First-principles data

Q: What does TM give for intermetallic MoIrCuAl5 (P3m1, no. 156)?
A: The volume is 15.0 Å³ per atom.

Q: What does SevenNet-l3i5 (machine-learned potential) give for GeBi2Te4 (I-4m2)?
A: The volume is 34.2 Å³ per atom.
In the lab, GeBi2Te4 (R-3m) shows a volume of 29.61 Å³/atom (diffraction).

Q: What does MACE-MPA-0 (machine-learned potential) give for MoFe3B4 (molybdenum iron boride) (Cc, no. 9)?
A: The shear modulus (Hill average) is 131.7 GPa, the Young's modulus (Hill average) is 334.8 GPa, the highest zone-centre vibration of the computed cell is 754.6 cm⁻¹, the energy relative to the Pm order is 0.999 meV/atom, the Poisson's ratio (Hill average) is 0.271 and the longitudinal speed of sound in a polycrystal is 7.485 km/s.

Q: What does optB88-vdW give for InTi4NiSe8 (indium titanium nickel selenide) (F-43m, no. 216)?
A: The density of states within about 0.4 eV of the Fermi level is 0.632 states/eV per atom, the spin polarisation near the Fermi level is 30.54 % and the largest spin moment on one atom is 0.431 μB.

Q: What does GGA-PBEsol give for TaSi2 (Pnma) (on the lattice of MoSi2)?
A: The reflectance at 589 nm is 38.37 %, the refractive index at 589 nm is 3.516, the extinction coefficient at 589 nm is 1.557, the refractive index at 193 nm is 2.312 and the extinction coefficient at 193 nm is 3.532.
In experiments on unstrained TaSi2 (P6222), the refractive index is 3.607.

Task: estimate the r2SCAN+D3(BJ) result for Hf5Se9Te (P3m1) (-2% biaxial strain in the (0001) plane).
Answer: volume 24.8 Å³ per atom

Q: What does LAK give for D019 Ti3In (P63/mmc)?
A: The reflectance at 589 nm is 51.40 %, the refractive index at 589 nm is 2.943, the extinction coefficient at 589 nm is 2.946, the refractive index at 193 nm is 1.865 and the extinction coefficient at 193 nm is 2.332.

Task: estimate the evGW0@r2SCAN result for ordered MgSe0.5S0.5 (Pmc2_1, no. 26).
Answer: onset of strong absorption (10 per μm) 6.006 eV, reflectance at 589 nm 10.85 %, refractive index at 589 nm 1.982, extinction coefficient at 589 nm 0.000, refractive index at 193 nm 2.980 and extinction coefficient at 193 nm 0.303

Task: estimate the HSE result for Na3VTe4 (sodium vanadium telluride) (P-43m, no. 215).
Answer: volume 54.3 Å³ per atom

Task: estimate the MACE-MPA-0 (machine-learned potential) result for Sc4PAsBi2 (P2/m, no. 10).
Answer: bulk modulus 76 GPa

Task: estimate the GGA-PBEsol result for SrZrSbPO8 (Cm, no. 8).
Answer: calculated smallest direct gap 2.995 eV

Task: estimate the TM result for Cs2Cd2AsBi (P4mm, no. 99).
Answer: density of states within about 0.2 eV of the Fermi level 0.072 states/eV per atom